Simulation summary

r²SCAN gives SnSi5 (space group P3m1) a bulk elastic modulus of 83 GPa.
Experiment gives Re (P63/mmc) a bulk modulus of 363 GPa. GGA-PBEsol predicts that fcc Re has a bulk elastic modulus of 392 GPa.
PBE+D3(BJ) predicts that InBAsSb (space group R3m) has a bulk elastic modulus of 69 GPa.
PET-MAD-S 1.6 (machine-learned potential) predicts that Na2LiSb3S6 (space group P2/m) has a bulk elastic modulus of 61 GPa.
LDA gives W3Mo5N8 (space group Pmm2) (Pmm2 order with 56% unlike pairs) a bulk elastic modulus of 412 GPa.
In experiments on Pd3Fe (atomically ordered cubic (Cu3Au type), Pm-3m), the bulk modulus is 188 GPa (single crystal, high-pressure single-crystal neutron diffraction). EAM (force field) gives Pd3Fe (space group Pm-3m) (lattice fixed to that of Ni3Fe) a bulk elastic modulus of 501 GPa.
SevenNet-0 (machine-learned potential) gives TiAl12 (space group Im-3) a bulk elastic modulus of 77 GPa.
MACE-MPA-0 (machine-learned potential) predicts that InAl3Sb2As2 (space group Amm2) (on the lattice of GaAl3Sb2As2) has a bulk elastic modulus of 71 GPa.
Measurements on AlN (P63mc) find a bulk modulus of 201 GPa (ceramic, hot pressed, 1% porosity). PET-MAD-S 1.6+D3(BJ) (machine-learned potential) gives wurtzite AlN a bulk elastic modulus of 199 GPa.
Experimentally, ZnSe (F-43m) has a bulk modulus of 61.8 GPa. LDA gives zinc-blende ZnSe (space group F-43m) a bulk elastic modulus of 68 GPa.
Experiment gives Li (Im-3m) a bulk modulus of 11.1 GPa (293 K). GGA-PBE predicts that fcc Li has a bulk elastic modulus of 14 GPa.
PBE+D3(BJ) gives InGaS2 (space group P-6m2) a bulk elastic modulus of 33 GPa.
MACE-MPA-0 (machine-learned potential) gives AuCu3-type LaBi3 a bulk elastic modulus of 53 GPa.
PET-OMat-S (machine-learned potential) predicts that Pt2PdCoSi4 (space group Pm) has a bulk elastic modulus of 171 GPa.
SevenNet-0 (machine-learned potential) gives NiZnInSn (space group P3m1) a bulk elastic modulus of 76 GPa.
PET-OMat-S (machine-learned potential) gives ZrMoN2 (space group P-6m2) a bulk elastic modulus of 231 GPa.
PET-MAD-S 1.6 (machine-learned potential) gives Sc3Ga2AlN6 (space group C2/m) a bulk elastic modulus of 212 GPa.
GGA-PBEsol gives Ni3Zn (space group Pm-3m) (lattice fixed to that of Ni3Si) a bulk elastic modulus of 252 GPa.
GGA-PBE predicts that La3InC (space group Pm-3m) has a bulk elastic modulus of 56 GPa.
Experimentally, InN (wurtzite, P63mc) at ambient pressure has a bulk modulus of 144 GPa (X-ray diffraction). GGA-PBEsol gives hexagonal InN (at p = 3 GPa) a bulk elastic modulus of 138 GPa.
PET-OMat-S (machine-learned potential) gives NbW2CN2 (space group P3m1) a bulk elastic modulus of 253 GPa.
As measured, S (orthorhombic, Fddd) has a bulk modulus of 7.7 GPa. PBE+D3(BJ) gives S (space group Pmma) a bulk elastic modulus of 39 GPa.
In the lab, Co (Fm-3m) shows a bulk modulus of 182 GPa (300 K). RPBE gives Co (space group Fm-3m) a bulk elastic modulus of 193 GPa.
PET-OMat-S (machine-learned potential) predicts that Cd6Se5Te (space group P3m1) has a bulk elastic modulus of 42 GPa.